Calculated properties

At the r²SCAN level, Zn at the Al position (site 2 of 2) in monoclinic Al₂As₆GaIn₃ (No. 6) (substitution level 1/4) shows a lattice constant a of 7.196 Å, a unit cell dimension b of 4.145 Å, a c lattice constant of 10.22 Å, a ⟨dNN⟩ (dopant site, 4-fold coordination) of 2.461 Å and a relative variation of the volume per atom of -0.233 %. At the r²SCAN level, KAg2AlF6 (R-3) shows a lattice constant a of 5.965 Å and a c lattice constant of 13.94 Å. According to r²SCAN, hexagonal Hf₅Sb₃Zn (No. 193) has a lattice constant a of 8.564 Å and a c lattice constant of 5.741 Å. In the lab, it shows a = 8.514, c = 5.747 Å (Hf5Sn3Cu type). According to r²SCAN, hexagonal AsGa₂Ti₆ (No. 189) has a lattice constant a of 7.019 Å, a c lattice constant of 3.447 Å, a density of 5.663 g cm⁻³, a mean nearest-neighbor separation of 2.626 Å and a minimum interatomic distance of 2.534 Å. According to HSE06, S at the O position (next to 1 Ge, 1 Hf and 1 Si) in orthorhombic GeHfO₈Si₂ (No. 35) (substitution level 1/16) has a lattice constant a of 6.081 Å, a unit cell dimension b of 6.770 Å, a c lattice constant of 6.136 Å, a ⟨dNN⟩ (dopant site, 3-fold coordination) of 2.320 Å and a relative variation of the volume per atom of 12.92 %. According to r²SCAN, Re at the Ru position in hexagonal Ba₃LaO₉Ru₂ (No. 194) (substitution level 1/4) (remark: doubtful) has a lattice constant a of 5.968 Å, a c lattice constant of 14.95 Å, a ⟨dNN⟩ (dopant site, 6-fold coordination) of 1.954 Å and a relative variation of the volume per atom of 0.491 %. According to PBEsol, monazite-type calcium selenate (No. 14) has a lattice constant a of 6.677 Å, a unit cell dimension b of 7.078 Å and a c lattice constant of 8.289 Å. In the lab, it shows b = 7.05 Å (powder diffraction, on the paper's own axes). At the rVV10 level, rhombohedral Ca₂HgI₄ (No. 166) shows a lattice constant a of 4.456 Å and a c lattice constant of 49.24 Å.